Within DFT-PBEsol, Ru3Co3Ni (I4mm) (-4.5% (001) biaxial strain) (remark: doubtful) is found to have a magnetic moment per atom of 0.47 μ_B/atom.
Within r2SCAN+rVV10, C12H4I4O2S4 (P-1) (remark: doubtful) is found to have a shortest O–X distance (X in the first shell) of 1.239 angstrom and a maximum first-shell bond length around oxygen of 1.239 angstrom.
CsAlSe3 (Cc) was studied in DFT-HSE06, where its volume equals 34.9 Å³ per atom.
Within HISS, C18H10Cl2N2 (P21/c) is found to have a calculated band-gap energy of 3.17 eV.
Within BEEF-vdW, Fe2Ni9Pb (P4/mmm) (cell parameters taken from Fe2Ni9Ge) is found to have a density of states within about 0.4 eV of the Fermi energy of 0.800 states/eV per atom, a spin polarization near the Fermi level of -46.48 % and a maximum local spin moment of 2.876 Bohr magnetons.
MgScAg2 (P4/mmm) was studied in DFT-HSE06, where its volume equals 19.4 Å³ per atom.
Within DFT-PBEsol, NaCa2Ga4 (Immm) (-2.25% biaxial strain parallel to (100), zero out-of-plane strain) is found to have a density of states within about 0.2 eV of the Fermi energy of 0.425 states/eV per atom and a half-trace of the in-plane stress tensor (compression negative) of -3.042 GPa.
Measurements on AgGa0.5In0.5Se2 (alloy, I-42d) find a band gap of 1.4 eV (optical transmission edge). Within DFT (LDA), Ag2InGaSe4 (P-3m1) is found to have a calculated band-gap energy of 0.00 eV.
Ag2ZnGa2S5 (Cm) (-1.5% (001) biaxial strain) was studied in DFT-r2SCAN, where its a-axis length equals 19.78 angstrom, its b equals 3.717 angstrom, its lattice parameter c equals 5.904 angstrom, its density ρ equals 4.639 g/cm³, its nearest-neighbor distance averaged over all atoms equals 2.315 angstrom and its shortest Ag–X distance (X in the first shell) equals 2.502 angstrom.
Within TASK, SnGeS4 (P-42c) is found to have a mh* (harmonic average over directions) of 1.996 mₑ.
Ti5Ta4Pt (P4/mmm) was studied in DFT-HSE06 (remark: doubtful: it includes the strain energy of another functional's geometry), where its E_form equals -0.11 eV/atom.
Within DFT-r2SCAN, Cd2WMoN4 (P-6m2) is found to have an a-axis length of 2.972 angstrom, a lattice parameter c of 11.92 angstrom, a density ρ of 10.21 g/cm³ and a nearest-neighbor distance averaged over all atoms of 2.200 angstrom.
A sheet of Sb2SeS2 was studied in LAK, where its conduction band minimum below the vacuum level equals 4.08 eV.
Within vdW-DF2, Sr4Sb2S (I4/mmm) is found to have a GH of 14.78 GPa, an isotropic Young's modulus in the Voigt–Reuss–Hill (VRH) scheme of 38.36 GPa, an isotropic Poisson ratio (VRH) of 0.297, a polycrystalline longitudinal sound velocity of 3.675 km/s and a speed of sound (shear waves, polycrystal) of 1.974 km/s.
Sr2LuBiO6 (C2/m) was studied in DFT-HSE06, where its a-axis length equals 10.18 angstrom, its b equals 5.916 angstrom, its lattice parameter c equals 5.928 angstrom, its density ρ equals 7.458 g/cm³, its nearest-neighbor distance averaged over all atoms equals 2.180 angstrom and its interaxial angle β in the conventional cell equals 125.2 degrees.
ScTa5 (Cm) (at 1 GPa) was studied in DFT-r2SCAN, where its a-axis length equals 11.32 angstrom, its b equals 2.752 angstrom, its lattice parameter c equals 7.413 angstrom, its density ρ equals 13.99 g/cm³, its nearest-neighbor distance averaged over all atoms equals 2.752 angstrom and its minimum Ta–neighbor distance d_min equals 2.752 angstrom.
Within DFT-r2SCAN, Bi2O2S (Pnnm) (+1% (100) biaxial strain) is found to have a me* of 0.22 mₑ.
Within mBJ, HfGeN2O (Cc) (-1% (001) biaxial strain) is found to have a mh* (harmonic average over directions) of 3.528 mₑ.
InSbS (C2/m) was studied in MACE-MPA-0+D3(BJ) (machine-learned potential), where its lowest optical-branch frequency at the BZ center (negative for an imaginary mode) equals 56.75 cm^-1.
When Nd2BiO2 (I4/mmm) is measured, a = 3.993 Å (powder). Within DFT-PBEsol, Nd2BiO2 (I4/mmm) is found to have a density ρ of 8.361 g/cm³, a nearest-neighbor distance averaged over all atoms of 2.538 angstrom, an a-axis length of 3.928 angstrom, a lattice parameter c of 13.63 angstrom and an average Nd-site bond length (4 nearest neighbors) of 2.279 angstrom.
Within DFT-PBEsol, Sc4Fe2O (I4/mmm) is found to have an E_form of -0.68 eV/atom.
Within MS-B86bl, Sc2Rh4ZnSn (R-3m) is found to have a calculated band-gap energy of 0.00 eV.
Within DFT (LDA), Y2CoMnCSi2 (Cm) is found to have a density of states within about 0.2 eV of the Fermi energy of 0.477 states/eV per atom.
Within DFT-PBEsol, Gd4BiSbO4 (P4/mmm) is found to have an elastic stiffness coefficient c13 of 37.81 GPa, an elastic stiffness coefficient c33 of 110.0 GPa, an elastic stiffness coefficient c44 of 26.13 GPa, a maximum local spin moment of 6.831 Bohr magnetons, an isotropic Poisson ratio (VRH) of 0.286 and a polycrystalline longitudinal sound velocity of 3.764 km/s.